DFT results

Calculations on Mn$_{3}$O$_{6}$W in R3 with r2SCAN+U+rVV10 yield a calculated density of 6.48 g/cm3 and an energy above the convex hull of competing phases of 11 meV/atom.
Calculations on Cs$_{3}$K$_{2}$NaTe$_{3}$ in Amm2 with DFT-PBE yield a calculated band gap E$_{g}$ of 1.59 eV.
With DFT-r2SCAN, we obtain for As$_{2}$Mn$_{3}$Ru$_{3}$Si in P$\bar{6}$2m a volume per atom of 14.3 Å^3/atom.
Calculations on AgLiO$_{2}$ in C2/m with r2SCAN+rVV10 yield a shear modulus G of 39 GPa and an elastic modulus (E) of 101 GPa.
With r2SCAN+rVV10, we obtain for BaBiIO$_{2}$ in P4/mmm a calculated density of 6.98 g/cm3, an energy above the convex hull of competing phases of 123 meV/atom and a crystal binding energy relative to isolated atoms of 4.33 eV per atom.
Experimentally, AgInS2 (I-42d) has a band gap of 1.9 eV (chalcopyrite). With DD-RSH-CAM with spin-orbit coupling, we obtain for tetragonal AIS a calculated band gap E$_{g}$ of 1.93 eV.
With DFT-PBEsol, we obtain for Heusler NbRu$_{2}$Sn an E$_{form}$ of -0.22 eV per atom.
With r2SCAN+U, we obtain for α-iron(III) oxide-hydroxide a shear modulus G of 71 GPa and an elastic modulus (E) of 178 GPa.
With DFT-HSE06, we obtain for rubidium hexafluoroscandate in R$\bar{3}$ a calculated band gap E$_{g}$ of 8.52 eV.
Calculations on BrCa$_{2}$H$_{3}$ in P$\bar{3}$m1 with r2SCANh yield a total magnetic moment per atom of 0.00 μB/atom.
Calculations on RbScSe2 in P63/mmc with r2SCAN+rVV10 yield a calculated density of 4.42 g/cm3, an energy above the convex hull of competing phases of -64 meV/atom and a crystal binding energy relative to isolated atoms of 4.48 eV per atom.
With PBEsol+DMFT at 600 K with a fixed double counting, we obtain for Cr4FeGaSi2 in I4/mcm (double counting: fixed, kelvin: 600) a magnetic-ion contribution to the states at the poorer edge of the DMFT gap (0 if there is no gap or a wide band sets it) of 0.0 %.
Calculations on RuSc$_{8}$ in P$\bar{6}$2m with DFT-PBEsol yield a calculated density of 3.91 g/cm3 and a DOS at E$_{F}$ of 1.11 per eV per atom.
With r2SCAN+rVV10, we obtain for AgSbBr4 in P2/m a total magnetic moment per atom of 0.00 μB/atom.
Calculations on Au$_{2}$HgS$_{2}$ in P4$_{1}$2$_{1}$2 with DFT-HSE06 yield a calculated band gap E$_{g}$ of 1.76 eV.
Calculations on LaPtGe in P63/mmc with DFT-PBE yield a volume per atom of 23.2 Å^3/atom.
With DFT-r2SCAN, we obtain for Ag$_{7}$F$_{15}$Zr in Cm a clamped-ion permittivity ε$_{∞}$ computed with the r2SCAN functional of 6.27.
Measurements on AgReO4 (I41/a) find a volume of 14.18 Å³/atom (297 K, diffraction). With DFT-r2SCAN, we obtain for silver perrhenate in I4$_{1}$/amd a volume per atom of 15.8 Å^3/atom.
Calculations on HNSi in Pmn2$_{1}$ with DFT-HSE06 yield a calculated band gap E$_{g}$ of 6.28 eV.
Calculations on CdO$_{2}$Sr in Pmmm with a learned potential, harmonic, on a structure that the potential relaxed and DFT didn't yield a lowest Γ-point optical phonon frequency from a machine-learned potential (negative if imaginary) of 71 cm-1, a highest Γ-point phonon frequency without LO-TO splitting (machine-learning potential) of 492 cm-1, a phonon ω$_{min}$ over cell-doubling q (ML potential, < 0 if imaginary) of 38 cm-1, a wavenumber of the largest imaginary mode from a machine-learned force field (written as negative, 0 if absent) of 0 cm-1, a MLIP maximum phonon frequency of 512 cm-1 and an average phonon frequency from a machine-learning interatomic potential of 233 cm-1.
Calculations on Ba$_{2}$Nb$_{2}$O$_{9}$Sr$_{2}$ in P6$_{3}$/m with r2SCANh yield a calculated E$_{g}$^dir of 5.01 eV, a calculated density of 5.33 g/cm3 and an energy above the convex hull of competing phases of 21 meV/atom.
With DFT-r2SCAN, we obtain for AgCr$_{2}$ITe$_{3}$ in Ima2 a magnetic energy difference ΔE = E$_{other}$ − E$_{FM}$ (lowest-energy other order) of 36 meV per magnetic atom.
Calculations on YMnGa in P4/nmm with DFT-r2SCAN yield a volume per atom of 20.8 Å^3/atom.
With DFT-PBE, we obtain for HfN$_{2}$Nd in Fd$\bar{3}$m an E$_{form}$ of -1.53 eV per atom.
With DFT-r2SCAN, we obtain for thallium sesquioxide in R$\bar{3}$m a total magnetic moment per atom of 0.00 μB/atom.
With r2SCAN+rVV10, we obtain for BiCuO$_{4}$Pd in C2/c an E$_{form}$ of -0.96 eV per atom.
Calculations on PbEuTe2 in P4/mmm with r2SCAN+U, with Eu²⁺ and U = 5 eV yield a position of the lowest unoccupied 4f level (r2SCAN+U) of 9.4 eV and an energy position of the topmost occupied 4f state from r²SCAN+U of -0.7 eV.
Calculations on NTi$_{2}$Zn MAX phase with DFT-r2SCAN yield a bulk modulus B of 153 GPa.
With DFT-r2SCAN, we obtain for NpSe$_{5}$U in Pmmn an E$_{form}$ of -1.41 eV per atom.
With a study of an altermagnet's splitting in HSE06 (with r2SCAN+U+rVV10's k-mesh correction), we obtain for Cl$_{5}$Cr$_{2}$Cs$_{2}$F in Cc a HSE06 mean altermagnetic band splitting of 0.089 eV.
Calculations on MoTiV in Pnma with DFT-r2SCAN yield a calculated density of 7.07 g/cm3, an energy above the convex hull of competing phases of 56 meV/atom, a crystal binding energy relative to isolated atoms of 5.04 eV per atom and a DOS at E$_{F}$ of 1.02 per eV per atom.
Calculations on SrAlSnH in P4/nmm with DFT-r2SCAN yield a calculated band gap E$_{g}$ of 0.00 eV.